Simulation summary

Within r²SCAN, Y$_2$IrPdC (P4/mmm) is found to have a lattice constant a of 4.972 Å and a lattice constant c of 3.815 Å. Within HSE06, a N dopant on an O site (NO) (site 1 of 3) in InWO$_4$F (C2/m) (1 in 16) is found to have a lattice constant a of 9.305 Å, a lattice constant b of 7.149 Å, a lattice constant c of 8.807 Å, a mean distance from the doped site to its nearest neighbour of 1.856 Å and a change in volume per atom of 0.924 %. Within r²SCAN, ordered Sn$_{0.3125}$Ge$_{0.375}$Si$_{0.3125}$ (P1) is found to have a lattice constant a of 4.148 Å, a lattice constant b of 7.194 Å and a lattice constant c of 14.24 Å. A Sr dopant on a Cs site (SrCs) in CsRbAs$_3$ (Fmmm) (1 in 6) was studied in r²SCAN, where its lattice constant a equals 9.278 Å, its lattice constant b equals 10.12 Å, its lattice constant c equals 15.61 Å, its mean distance from the doped site to its 8 nearest neighbours equals 3.544 Å and its change in volume per atom equals -4.318 %. Within r²SCAN, a Sn dopant on a Bi site (SnBi) in Sr$_2$HgPBi (P$\bar{1}$) (1 in 6) is found to have a lattice constant a of 4.521 Å, a lattice constant b of 8.015 Å, a lattice constant c of 9.509 Å, a mean distance from the doped site to its 2 nearest neighbours of 2.752 Å and a change in volume per atom of -0.182 %. MnFeS$_2$ (P$\bar{4}$m2) was studied in rVV10 (remark: doubtful), where its lattice constant a equals 3.758 Å, its lattice constant c equals 5.094 Å, its density equals 4.036 g/cm³, its mean distance to the nearest neighbour equals 2.277 Å and its mean spacing of the layers equals 5.094 Å. Within r²SCAN, a Rh dopant on a Ru site (RhRu) in B20 ruthenium monosilicide (1 in 16) is found to have a lattice constant a of 4.707 Å, a mean distance from the doped site to its 13 nearest neighbours of 2.698 Å and a change in volume per atom of 0.071 %. Within r²SCAN, Zr$_2$Ag$_3$ (P4/nmm) is found to have a lattice constant a of 3.515 Å, a lattice constant c of 15.64 Å, a density of 8.700 g/cm³, a mean distance to the nearest neighbour of 2.897 Å and a shortest distance between two atoms of 2.853 Å. RhCu$_4$Al$_5$ (P4/m) was studied in r²SCAN, where its lattice constant a equals 6.581 Å, its lattice constant c equals 2.994 Å, its density equals 6.301 g/cm³, its mean distance to the nearest neighbour equals 2.551 Å and its shortest distance between two atoms equals 2.550 Å. Au$_2$Cu$_2$Sn$_3$Bi (P3m1) was studied in r²SCAN, where its lattice constant a equals 4.324 Å and its lattice constant c equals 10.61 Å. Within HSE06, a Ni dopant on a Fe site (NiFe) (site 2 of 2) in RbKFe$_2$Se$_4$ (C2) (1 in 8) is found to have a lattice constant a of 7.560 Å, a lattice constant b of 12.07 Å, a lattice constant c of 5.806 Å, a mean distance from the doped site to its 4 nearest neighbours of 2.334 Å and a change in volume per atom of -0.613 %. A Li dopant on a Zn site (LiZn) in Sr$_4$Zn (I4/mmm) (1 in 5) was studied in r²SCAN, where its lattice constant a equals 4.080 Å, its lattice constant c equals 27.29 Å, its mean distance from the doped site to its 8 nearest neighbours equals 3.537 Å and its change in volume per atom equals 1.725 %. Within r²SCAN, a Cd dopant on an Al site (CdAl) (site 1 of 2) in ordered Ga$_{0.25}$Al$_{0.75}$As (I$\bar{4}$2m) (1 in 12) is found to have a lattice constant a of 5.672 Å, a lattice constant c of 11.50 Å, a mean distance from the doped site to its 4 nearest neighbours of 2.614 Å and a change in volume per atom of 1.184 %. Within r²SCAN, Cs$_3$TaPo$_4$ (I$\bar{4}$3m) is found to have a lattice constant a of 9.392 Å, a density of 5.676 g/cm³, a mean distance to the nearest neighbour of 3.131 Å and a mean distance from Ta to its 4 nearest neighbours of 2.710 Å. Ti substituting for Ta (site 1 of 4) in Ta5Nb2MoC8 (C2/m) (1 in 10) was studied in r²SCAN, where its lattice constant a equals 10.88 Å, its lattice constant b equals 6.295 Å, its lattice constant c equals 6.289 Å, its mean distance from the doped site to its 6 nearest neighbours equals 2.211 Å and its change in volume per atom equals -0.515 %. Within GGA-PBEsol, Fe substituting for Co (next to 2 B) in Co21Ga2B6 (Fm-3m) (1 in 21) is found to have a lattice constant a of 10.33 Å, a mean distance from the doped site to its 2 nearest neighbours of 2.116 Å and a change in volume per atom of 0.270 %. Within r²SCAN, 6H-perovskite NaBa$_3$Ru$_2$O$_9$ (remark: not the ground state) is found to have a lattice constant a of 5.864 Å and a lattice constant c of 14.51 Å. When it is measured, a = 5.873, c = 14.468 Å (293 K, diffraction). Br substituting for Te (site 1 of 2) in Pb5HgTe6 (C2/m) (1 in 24) was studied in GGA-PBEsol, where its lattice constant a equals 7.764 Å, its lattice constant b equals 13.59 Å, its lattice constant c equals 7.888 Å, its mean distance from the doped site to its 6 nearest neighbours equals 3.315 Å and its change in volume per atom equals 0.312 %. Within GGA-PBEsol, NbPd$_2$ (Immm) is found to have a lattice constant a of 2.807 Å, a lattice constant b of 3.907 Å and a lattice constant c of 8.348 Å. A Cd dopant on a Zn site (CdZn) in SrPt$_2$ZnIn (I$\bar{4}$m2) (1 in 5) was studied in r²SCAN, where its lattice constant a equals 4.294 Å, its lattice constant c equals 11.75 Å, its mean distance from the doped site to its 8 nearest neighbours equals 2.924 Å and its change in volume per atom equals 1.295 %. Within r²SCAN+D3(BJ), Hf$_4$SnSe$_{10}$ (C2/m) is found to have a lattice constant a of 32.75 Å, a lattice constant b of 3.763 Å and a lattice constant c of 6.228 Å. In9SnBi2 (P4/mmm) was studied in GGA-PBEsol, where its lattice constant a equals 4.720 Å and its lattice constant c equals 14.50 Å. Sr2Cu (C2/m) was studied in r²SCAN, where its lattice constant a equals 15.79 Å, its lattice constant b equals 4.349 Å, its lattice constant c equals 6.888 Å, its density equals 3.408 g/cm³, its mean distance to the nearest neighbour equals 2.902 Å and its β of the conventional cell equals 100.2 °. Within r²SCAN, VMo$_5$Ge$_2$ (P$\bar{4}$m2) is found to have a lattice constant a of 4.924 Å and a lattice constant c of 4.851 Å. Within r²SCAN, Fe substituting for Cu in H6Cu3ZnO6Cl2 (P-3m1) (1 in 6) is found to have a lattice constant a of 6.307 Å, a lattice constant c of 5.729 Å, a mean distance from the doped site to its 4 nearest neighbours of 2.037 Å and a change in volume per atom of 0.750 %. Y$_2$Ir$_3$Ga (P6$_3$/mmc) was studied in r²SCAN, where its lattice constant a equals 5.531 Å and its lattice constant c equals 8.074 Å. Within r²SCAN, ordered Sn$_{0.125}$Si$_{0.875}$C (Fmm2) is found to have a lattice constant a of 6.278 Å, a lattice constant b of 12.57 Å and a lattice constant c of 8.867 Å. KYSiS4 (P21) was studied in HSE06, where its lattice constant a equals 6.408 Å, its lattice constant b equals 6.613 Å, its lattice constant c equals 8.670 Å, its density equals 2.689 g/cm³, its mean distance to the nearest neighbour equals 2.366 Å and its β of the conventional cell equals 107.2 °. In$_3$Bi$_3$S$_8$ (R$\bar{3}$m) was studied in r²SCAN, where its lattice constant a equals 8.176 Å and its lattice constant c equals 19.48 Å. CuInSe2 (I-42m) was studied in HSE06, where its lattice constant a equals 5.826 Å, its lattice constant c equals 12.93 Å, its density equals 5.090 g/cm³, its mean distance to the nearest neighbour equals 2.365 Å and its mean distance from In to its 4 nearest neighbours equals 2.629 Å. When CuInSe2 (chalcopyrite, I-42d) is measured, the density is 5.77 g/cm³. Within HSE06, ZrMnIrGe (F-43m) is found to have a lattice constant a of 6.186 Å, a density of 11.54 g/cm³, a mean distance to the nearest neighbour of 2.678 Å and a mean distance from Ge to its 8 nearest neighbours of 2.678 Å. Within r²SCAN, a B dopant on a N site (BN) (site 2 of 2) in Hf$_7$TiC$_6$N$_2$ (Cm) (1 in 4) is found to have a lattice constant a of 21.29 Å, a lattice constant b of 3.254 Å, a lattice constant c of 5.634 Å, a mean distance from the doped site to its 6 nearest neighbours of 2.327 Å and a change in volume per atom of 0.980 %.